[r2SCAN+rVV10] NdRbTe₂ [R-3m, No. 166]: basal-plane hole effective mass = 0.40 m0, m*_h,∥c = 2.3 m0
[r2SCAN] IrSrO₃ [Cmcm, No. 63]: fractional change in magnetic moment per fractional change in volume = 0.85, bulk modulus = 169 GPa; vs observed: IrSrO3 (Pnma): bulk modulus 187.1 GPa
[r2SCAN+rVV10] SnCrSe₂ [P2₁/m, No. 11]: average net Bader charge per Cr atom = 1.23 e, average net Bader charge per Sn atom = 0.40 e, average net Bader charge per Se atom = -0.81 e
[r2SCAN] CaMg2Co9 [R-3m]: fractional change in magnetic moment per fractional change in volume = 0.48, bulk modulus = 118 GPa
[r2SCAN+U shifted to the HSE06 gap] NiTlTeO₆ [P4₂nm, No. 102]: calculated E_onset − E_g = 0.06 eV, direct optical absorption onset E_onset at 10 μm⁻¹ = 1.35 eV, absorption coefficient at 589 nm from direct transitions = 45 per μm, limiting efficiency of a 0.5-micrometre-thick solar cell based on the direct absorption spectrum = 30.8 %
[r2SCAN] FrBe2(BO3)F2 [R32]: energy spacing of the two uppermost valence bands = 0.00 eV
[r2SCAN+rVV10] C14H14Cl2CuN2O2 [P-1]: m_e* (DOS) = 11 m0, N_C (300 K) = 8.8e+20 per cm³, energy separation to the next conduction band of the same spin = 0.31 eV, energy of the opposite-spin conduction band minimum above the CBM = 0.33 eV, m_h = 36 m0, valence-band density-of-states effective mass = 12 m0
[r2SCAN] LaY2ScO [P4/mmm]: average net Bader charge per La atom = 0.34 e, average net Bader charge per Y atom = 0.69 e, average net Bader charge per Sc atom = -0.18 e, average net Bader charge per O atom = -1.55 e
[r2SCAN shifted to the HSE06 gap] Mo₂NaK₃O₈ [C2/c, No. 15]: static index of refraction (electronic only) = 1.77, electronic contribution to the dielectric constant = 3.14, refractive index at 589 nm = 1.80, long-wavelength birefringence = 0.028, optical birefringence at 589 nm = 0.030, Abbe number V_d = 34
[r2SCAN+rVV10 shifted to the HSE06 gap] C₆H₁₀CdCl₄N₂ [P2₁/c, No. 14]: index of refraction along b at a wavelength of 589 nm = 1.77, refractive index at 589 nm nearly normal to the ab plane = 1.78, refractive index at 589 nm in a direction 7° from the a axis = 1.86
[r2SCAN] Cr₃W₄ [P6/mmm, No. 191]: lightness (L*) = 81, redness (a*) = -1, b* coordinate in CIELAB colour space = 0.00, metric chroma C*_ab = 1
[r2SCAN+U] Mo₂VTiO₆ [R3, No. 146]: energy above the convex hull = 30 meV per atom, calculated density = 5.69 g/cm^3
[r2SCAN+rVV10 shifted to the HSE06 gap] Tl₂GeBrCl₃ [I4mm, No. 107]: ordinary index n_o at 589 nm (E ⊥ c) = 2.81, refractive index n in the crystallographic c direction at λ = 589 nm = 2.44
[r2SCAN+U] CrKO₂ [P6₃/mmc, No. 194]: atomic volume = 12 A^3/atom; vs observed: CrKO2 (R-3m): volume 11.97 Å³/atom (diffraction)
[HSE06] Sn₂SiSe₄ [P2₁/c, No. 14]: calculated VBM–CBM gap = 1.8 eV
[r2SCAN shifted to the HSE06 gap] Ac3Tc2O10 [C2/m]: calculated E_onset − E_g = 0.06 eV, direct optical absorption onset E_onset at 10 μm⁻¹ = 1.18 eV, absorption coefficient at 589 nm from direct transitions = 1.6 per μm, limiting efficiency of a 0.5-micrometre-thick solar cell based on the direct absorption spectrum = 27.7 %